{"compound": "Ba₃Np₂O₇", "space_group": "I4/mmm, tetragonal", "method": "r²SCAN", "average volume per atom [Å3/atom]": 18.3}
{"compound": "La₃AgIn₂", "space_group": "P3̄m1, trigonal", "method": "r²SCAN", "average volume per atom [Å3/atom]": 30.2}
{"compound": "TiTaV₂O₆", "space_group": "P1, triclinic", "method": "r2SCAN+U", "average volume per atom [Å3/atom]": 11.0}
{"compound": "Pd4Cu3As", "space_group": "I4/mmm", "method": "r²SCAN", "average volume per atom [Å3/atom]": 13.7}
{"compound": "ZrNbW₁₄", "space_group": "Cmmm, orthorhombic", "method": "r²SCAN", "average volume per atom [Å3/atom]": 16.3}
{"compound": "Cu₄Ge₃SiO₁₂", "space_group": "Pmm2, orthorhombic", "method": "r2SCAN+U+rVV10", "average volume per atom [Å3/atom]": 11.5}
{"compound": "Y₃MgZn", "space_group": "Cmcm, orthorhombic", "method": "r²SCAN", "average volume per atom [Å3/atom]": 26.8}
{"compound": "C₁₁H₁₁N₃O₆S", "space_group": "Cc, monoclinic", "method": "r2SCAN+rVV10", "average volume per atom [Å3/atom]": 9.9}
{"compound": "TiPdPt₆", "space_group": "P4/mmm, tetragonal", "method": "r²SCAN", "average volume per atom [Å3/atom]": 15.1}
{"compound": "Mo9O26", "space_group": "P2/c", "method": "r2SCAN+U", "average volume per atom [Å3/atom]": 14.3, "measured": "volume = 13.86 Å³/atom (diffraction)"}
{"compound": "NaCd₂AlF₈", "space_group": "Cmmm, orthorhombic", "method": "r²SCAN", "average volume per atom [Å3/atom]": 13.4}
{"compound": "Y₄FeAu", "space_group": "C2/c, monoclinic", "method": "r²SCAN", "average volume per atom [Å3/atom]": 26.6}
{"compound": "LaNiPdGa₂", "space_group": "P4/nmm, tetragonal", "method": "r²SCAN", "average volume per atom [Å3/atom]": 18.3}
{"compound": "Mg₂Cu₂Ga₃", "space_group": "C2/m, monoclinic", "method": "r²SCAN", "average volume per atom [Å3/atom]": 16.1}
{"compound": "MgIr₂Si", "space_group": "Cmcm, orthorhombic", "method": "r²SCAN", "average volume per atom [Å3/atom]": 14.3}
{"compound": "Ba2RhPdGe", "space_group": "P4/nmm", "method": "r²SCAN", "average volume per atom [Å3/atom]": 29.4}